Computed values

1. Ni3S2 (R32): PBE+U site-resolved spin magnetic moment of Ni 1.03 Bohr magnetons
2. C14 Laves phase TaFe₂: PBE+D3 length of lattice vector a 4.719 Å, lattice parameter c 7.784 Å; vs expt.: a = 4.81, c = 7.85 Å (hexagonal)
3. β-Ga2Se3 (Cc): revTPSS formation energy -0.6 eV per atom; vs expt.: Ga2Se3 (phase not stated): formation enthalpy -405.85 kJ/mol (298 K)
4. ytterbium dititanate (Yb₂Ti₂O₇) (Fd3̄m): revPBE+D3 volume per atom 12 Å³/atom; vs expt.: volume 11.68 Å³/atom (diffraction)
5. Ta₄AlC₃ MAX phase: r2SCANh length of lattice vector a 3.121 Å, lattice parameter c 24.110 Å; vs expt.: a = 3.08, c = 23.7 Å (MAX phase)
6. AlB2-type titanium diboride (P6/mmm): r2SCAN-L length of lattice vector a 3.023 Å, lattice parameter c 3.229 Å; vs expt.: a = 3.03, c = 3.229 Å (hexagonal)
7. KV₄O₁₀ (Cmcm): BEEF-vdW length of lattice vector a 3.665 Å, unit cell dimension b 11.498 Å, lattice parameter c 20.443 Å; vs expt.: a = 3.678, b = 11.612, c = 18.633 Å (diffraction, on the paper's own axes)
8. SrCd2Sb2 (P-3m1): HSE06+D3 volume per atom 29 Å³/atom; vs expt.: volume 30.04 Å³/atom (diffraction)
9. wurtzite-stannite copper cadmium germanium sulfide: BEEF-vdW length of lattice vector a 7.829 Å, unit cell dimension b 6.666 Å, lattice parameter c 6.402 Å; vs expt.: a = 7.692, b = 6.555, c = 6.299 Å (diffraction, on the paper's own axes)
10. haydeeite (Cu₃Mg(OH)₆Cl₂): r2SCAN+D4 speed of sound for longitudinal waves 5.14 km/s, v_T 2.92 km/s, Debye temperature (Θ_D) 434 K
11. Bi2Fe4O9 (Pbam): BLYP site-resolved spin magnetic moment of Fe 3.60 Bohr magnetons, site-resolved spin magnetic moment of O 0.20 Bohr magnetons; vs expt.: ordered moment 3.52 μB (single crystal, for Fe, 15 K, single-crystal neutron diffraction)
12. α-beryllium dihydride (Ibam): PBE C33 88.2 GPa, C44 31.2 GPa, C66 22.6 GPa
13. Mg₄Nb₂O₉ (P3̄c1): LDA volume per atom 10 Å³/atom; vs expt.: volume 10.79 Å³/atom (diffraction)
14. Heusler Ni₂ZrAl: PBE site-resolved spin magnetic moment of Ni 0.00 Bohr magnetons
15. thiospinel zinc thiochromite: r2SCAN+D3 (remark: D3 may have made this false; the highest of several; with HSE06's ε∞) zone-centre longitudinal optic mode frequency 399 cm^-1
16. iridarsenite (IrAs2) (P21/c): HSE06, corrected for spin-orbit coupling theoretical min. direct gap 1.62 eV
17. Na₂Ti₂Sb₂O (I4/mmm): r2SCAN formation energy -1.3 eV per atom
18. La2Zr2O7 (Fd-3m): MS2 theoretical bandgap energy 4.2 eV
19. rock-salt strontium sulphide: r2SCAN+D4 length of lattice vector a 6.026 Å; vs expt.: a = 6.01 Å (rock salt)
20. strontium ferrite (SrFe₁₂O₁₉) (P6₃/mmc): revPBE+D3 (remark: D3 may have made this false; the same as without the splitting, since it is a metal in revPBE+D3) highest zone-centre mode frequency (LO/TO splitting included) 617 cm^-1
21. A15 V₃Sn: B3LYP length of lattice vector a 5.127 Å; vs expt.: a = 4.98 Å (diffraction)
22. rock-salt LaS (Fm-3m): r2SCAN+rVV10 atomization energy per atom 6.12 eV per atom; vs expt.: cohesive energy 281 kcal/mol (298 K)
23. Cs₂ZnSn₃Se₈ (P2₁2₁2₁): r2SCAN atomization energy per atom 3.16 eV per atom
24. B1 rubidium iodide: revPBE (remark: of the electrons alone, at long wavelengths) refractive index 1.59, optical anisotropy Δn 0.000; vs expt.: refractive index 1.608 (at 10000 nm)